Computed values

formula, space group, system, experiment, functional, volume [Å³ per atom]
trigonal ScIn₃Al₂N₆, #156, +4.5% uniaxial deformation along [0001], -, PET-OMAD-S (machine-learned potential), 13.9
trigonal AuAg₂In, #156, (112̄0) in-plane biaxial strain of -2.4%, -, DFT-PBE, 19.3
monoclinic CoNiAu₂Sn₄, #10, -, -, PET-OMat-S (machine-learned potential), 20.0
PbCd3S2Se2, Cm, +2% biaxial strain in the (100) plane, -, DFT-PBEsol, 28.9
tetragonal EuPd₂Ge₂, #129, -, -, PET-OMat-S (machine-learned potential), 19.7
rhombohedral ordered Si₀.₅Sn₀.₅, #166, -, -, GFN1-xTB (tight binding), 26.5
hexagonal W₆AlSiC₄, #187, -, -, PET-MAD-S 1.6 (machine-learned potential), 12.1
gamma-MoC, P-6m2, -, -, SevenNet-l3i5 (machine-learned potential), 10.5
Cd4S3Se, Amm2, +3% uniaxial strain along [010], -, Stillinger-Weber (force field), 25.9
orthorhombic ordered Ti₀.₅Zr₀.₅Si₂, #38, -, -, DFT (LDA), 14.9
tetragonal BaSrTiO₄, #107, -, -, LDA+U, 14.0
hexagonal ordered Ba₀.₅Sr₀.₅ZrS₃, #187, P = 4 GPa, -, DFT-PBE, 23.4
rhombohedral ordered SnS₀.₆Te₀.₄, #166, -, -, SevenNet-l3i5 (machine-learned potential), 27.7
trigonal ordered GaAs₀.₅Sb₀.₅, #156, -, -, DFT-PBEsol, 25.6
tetragonal In₃SbP₂, #119, (110) in-plane biaxial strain of -1%, -, LDA+SOC, 27.2
triclinic In₂Ga₃AsN₄, #1, +0.8% uniaxial deformation along [001], -, GFN1-xTB (tight binding), 15.9
monoclinic AuHgPbP₂, #8, -2.4% uniaxial deformation along [001], -, PET-OMat-S (machine-learned potential), 23.4
tetragonal ordered Zr₀.₅Ti₀.₅O₂, #119, -, -, CHGNet 0.3.0 (machine-learned potential), 13.3
rhombohedral Mn₃Fe₈Co, #155, -, -, PET-OMat-S (machine-learned potential), 10.3
tetragonal In₄NSb₃, #115, -, -, PET-MAD-S 1.6 (machine-learned potential), 28.9
trigonal GeGa₄Te₇, #164, -, -, DFT (LDA), 24.9
GaAlPSb, P3m1, -, -, PET-OMat-S (machine-learned potential), 25.1
trigonal MgCaZnO₃, #156, -, -, MACE-MPA-0 (machine-learned potential), 14.1
trigonal RuCo₅, #164, (0001) in-plane biaxial strain of -1.2%, -, SevenNet-l3i5 (machine-learned potential), 11.4
VTaC2, P-6, -2.4% biaxial strain in the (11-20) plane, -, DFT-PBE, 10.9
orthorhombic ScBa₂Cu₃O₇, #47, P = 8 GPa, -, DFT-PBEsol, 11.8
rhombohedral CuInTe₂, #160, -, CuInTe2 (I-42d): volume 29.33 Å³/atom (diffraction), PET-OMAD-S (machine-learned potential), 29.6
monoclinic CoNi₂B₃, #12, P = 1.5 GPa, -, PET-OMat-S (machine-learned potential), 7.9
tetragonal WGe₂, #139, P = 1.5 GPa, -, DFT-r2SCAN, 14.9
rhombohedral TaNbV₃Mn, #160, (0001) in-plane biaxial strain of +2%, -, PET-MAD-S 1.6 (machine-learned potential), 14.9
trigonal In₃PAsSb, #156, -, -, revPBE, 31.4
trigonal Ge₂Mo₃C₃Sn₂, #156, -, -, vdW-DF-cx, 17.6